Computed values

hexagonal Dy6CoTe2 [P-62m, no. 189] / r²SCAN+rVV10 / ρλ product along the least favorable axis: 46.3 ×10⁻¹⁶ Ω m² / transport spin polarization P_t: 35 %
orthorhombic Li3AuI4 [Pmn21, no. 31] / r²SCAN+rVV10 / formation energy per atom: -0.97 eV per atom
monoclinic C12H7Cl3 (trichlorobiphenyl) [Cc, no. 9] / r²SCAN+rVV10 / effective mass of electrons: 6.70 m_e
AgSe2 [C2/m] / r²SCAN+rVV10 / lightness in the CIE L*a*b* color space: 65 / CIELAB a*: 7 / CIE 1976 b* coordinate: 11 / CIELAB chroma C*: 13
tetragonal SrMg2Ag2 [I4/mmm, no. 139] / r²SCAN / lightness in the CIE L*a*b* color space: 93 / CIELAB a*: -1 / CIE 1976 b* coordinate: 5 / CIELAB chroma C*: 6
orthorhombic ScMg5Au6 [Immm, no. 71] / r²SCAN / modulus of rigidity: 35.1 GPa / modulus of elasticity: 93.7 GPa / Poisson's ratio ν: 0.33 / crystal density: 10.4 g/cm³ / modulus of hydrostatic compression: 94.4 GPa / universal anisotropic index: 1.5
SrCaSn3 [Cmcm] / r²SCAN / density of states at the Fermi level with spin-orbit coupling: 0.29 per eV per atom
hexagonal Zr6VSb2 [P-62m, no. 189] / r²SCAN / electric field gradient V_zz at V: 2.27 ×10²¹ V/m² / (V_xx − V_yy)/V_zz at the V site: 0.20 / absolute value of the nuclear quadrupole coupling constant of vanadium: 2.85 MHz / maximum vanadium nuclear quadrupole resonance (NQR) frequency: 0.609 MHz / electric field gradient V_zz at Sb: 1.74 ×10²¹ V/m² / (V_xx − V_yy)/V_zz at the Sb site: 0.29
orthorhombic YRuGa [Pnma, no. 62] / r²SCAN / bulk modulus B: 115 GPa
tetragonal Y2Pt4Ga3Sn [P-4m2, no. 115] / r²SCAN / density of states at the Fermi level: 0.34 per eV per atom
Rb2SnSb2Se6 [P-3] / HSE06 / computed energy gap: 1.32 eV
tetragonal LaRh2Sb2 [P4/nmm, no. 129] / r²SCAN / magnetic moment per atom: 0.00 μ_B/atom
monoclinic C10H12N2O10Zn2 [P21/c, no. 14] / r²SCAN+rVV10 / average volume per atom: 9.6 A^3/atom; vs experimental value: volume 10.22 Å³/atom (293 K, diffraction)
cubic Tl3NpO6 [Fm-3m, no. 225] / r²SCAN shifted to the HSE06 gap / long-wavelength limit of the optical refractive index n_∞: 2.60 / electronic part of the relative permittivity (ε_el): 6.74 / index of refraction n for 589 nm light: 2.90 / energy at which direct absorption first reaches 1 per micrometre: 1.78 eV / computed absorption onset relative to the band gap: 0.25 eV / energy at which direct absorption first reaches 10 per micrometre: 2.92 eV
HgGa4As4S [R3m] / r²SCAN + SOC / spin splitting ΔE_VB: 1 meV / valence-band spin-splitting strength α_v: 0.06 eV Å / spin-splitting energy ΔE (CB): 0.00 meV / conduction-band spin-splitting coefficient α: 0.31 eV Å
FeNb4C2S4 [P2/m] / r²SCAN / formation energy per atom: -0.95 eV per atom